As measured, CdSe (F-43m) has a band gap of 1.7 eV (zincblende, 300 K). We ran HSE06 on zinc-blende cadmium(II) selenide [F-43m] and found that its calculated minimum direct band gap is 1.47 eV.
In the lab, Cu3SbSe4 (I-42m) shows a band gap of 0.3 eV (polycrystal, Goldsmid-Sharp thermal gap from the measured Seebeck maximum). We ran HSE06 with spin-orbit coupling on Cu<sub>3</sub>SbSe<sub>4</sub> [I-42m] (using the r²SCAN-relaxed structure) and found that its calculated E<sub>g</sub> is 0.00 eV.
We ran HSEsol on InI (indium monoiodide) [Cmcm] and found that its calculated minimum direct band gap is 1.49 eV.
Experimentally, Al (Fm-3m) has a bulk modulus of 70 GPa (typical value). When Al (aluminium) [Fm-3m] is calculated with r²SCAN, the bulk modulus K is 94 GPa.
We ran r²SCAN+U+rVV10 on Rb<sub>2</sub>CuCl<sub>4</sub> (rubidium tetrachlorocuprate(II)) [Cmce] and found that its heat of formation is -1.64 eV atom⁻¹.
In the lab, Fe4N (Pm-3m) shows an ordered moment of 2.98 μB (for Fe, at the cube corner, the larger of two, by neutron diffraction). When antiperovskite tetrairon mononitride is calculated with r²SCAN+D4, the Fe spin moment is 3.11 μ_B.
In the lab, CaFeO6Si2 (C2/c) shows a = 9.845, b = 9.029, c = 5.245 Å (single crystal, 298 K, single-crystal X-ray diffraction, on the paper's own axes). When hedenbergite (CaFeO<sub>6</sub>Si<sub>2</sub>) is calculated with revTPSS, the unit cell dimension a is 9.928 Å, the length of lattice vector b is 8.964 Å, the c lattice constant is 5.225 Å and the unit cell parameter beta is 104.11 degrees.
Measurements on AlCTi2 (P63/mmc) find a shear modulus of 118.8 GPa (300 K, resonant ultrasound spectroscopy), a Young's modulus of 277 GPa (MAX phase) and a Poisson's ratio of 0.169 (300 K, resonant ultrasound spectroscopy). We ran SCAN on AlCTi<sub>2</sub> MAX phase [P6<sub>3</sub>/mmc] and found that its isotropic shear modulus is 124 GPa, its E (polycrystalline average) is 290 GPa, its aggregate Poisson's ratio is 0.171, its c<sub>11</sub> is 329 GPa, its c<sub>12</sub> is 65.9 GPa and its c<sub>13</sub> is 61.5 GPa.
In the lab, MgS (Fm-3m) shows a zone-centre TO phonon of 251 cm⁻¹ (NaCl type). When rock-salt magnesium monosulfide is calculated with rev-vdW-DF2, the Γ-point TO mode frequency is 234 cm⁻¹.
Experiment gives MnWO4 (P2/c) a static permittivity of 14.3 (298 K, component eps22, 5-500 kHz). We ran PBE0 on wolframite-type manganese tungsten oxide and found that its static k value is 15.6.
When BaZnOS (barium zinc oxysulfide) [Cmcm] is calculated with vdW-DF3-opt2, the calculated minimum direct band gap is 2.33 eV.
Experiment gives RuAl (Pm-3m) a formation enthalpy of -124.1 kJ/mol, or -0.6431 eV/atom (powder, direct synthesis calorimetry). When B2 ruthenium monoaluminide is calculated with HSEsol, the heat of formation is -0.81 eV atom⁻¹.